Computed values

AgScZr2 (Pmm2, no. 25) by SevenNet-l3i5 (machine-learned potential) => V/N 21.5 Å3/atom
Hf2FeRh (P4/mmm) by PET-OMat-S (machine-learned potential) => V/N 16.5 Å3/atom
ZnCdO2 (P-6m2, no. 187) by DFT-LDA => V/N 13.1 Å3/atom
BaRuAsO6 (P312, no. 149) by DFT (PBEsol) (remark: not the ground state) => V/N 14.2 Å3/atom
Cd3ZnSe3Te (P3m1, no. 156) by PET-MAD-S 1.6 (machine-learned potential) => V/N 28.8 Å3/atom
Ga2BAs3 (I-4m2, no. 119) by MS-PBEl => V/N 19.8 Å3/atom
MgGeZn2SO3 (Pmm2, no. 25) by HSE06 hybrid DFT => V/N 16.7 Å3/atom
PdPt3As8 (R-3, no. 148) by PET-OMAD-S (machine-learned potential) => V/N 17.9 Å3/atom
Zn2SSe (P-4m2), at 3 GPa by TM => V/N 20.0 Å3/atom
CdTe (R3m) by DFT (PBEsol) => V/N 34.2 Å3/atom; vs experiment: CdTe (F-43m): volume = 34.01 Å³/atom (diffraction)
CoAuAg2 (R3m, no. 160) by HSE06 hybrid DFT => V/N 16.6 Å3/atom
BaCa3Ag4Sn4 (C2, no. 5) by MACE-MPA-0 (machine-learned potential) => V/N 26.7 Å3/atom
Ag2CuIn (F-43m, no. 216) by r2SCAN meta-GGA => V/N 17.0 Å3/atom
InGaAl2P4 (P-42m, no. 111), +1.6% uniaxial strain along [001] by TM => V/N 21.4 Å3/atom
NbVC (P21/m, no. 11) by r2SCAN meta-GGA => V/N 12.6 Å3/atom
HfC2 (P6/mmm, no. 191) by HSE06 hybrid DFT => V/N 9.5 Å3/atom
Ti6GaAs2 (P-62m, no. 189) by AM05 => V/N 15.7 Å3/atom
BaSbO3 (R-3, no. 148), -0.75% biaxial strain in the (11-20) plane by SevenNet-0 (machine-learned potential) => V/N 15.6 Å3/atom
Zr2O (Pnnm, no. 58) by SevenNet-0 (machine-learned potential) (remark: doubtful: it relaxed to a cell whose proportions differ from the given one's by over 8%) => V/N 16.4 Å3/atom
Hf3S2Se2Te2 (C2/m) by rVV10 => V/N 27.3 Å3/atom
Mn8B3C (P422, no. 89) by r2SCAN meta-GGA => V/N 8.5 Å3/atom
Al2AsSb (P3m1) by r2SCAN meta-GGA => V/N 26.1 Å3/atom
LaYV2O8 (I-4, no. 82), -2% biaxial strain in the (100) plane by r2SCAN meta-GGA => V/N 12.4 Å3/atom
Pb5HgSe6 (C2/m) by r2SCAN meta-GGA => V/N 28.5 Å3/atom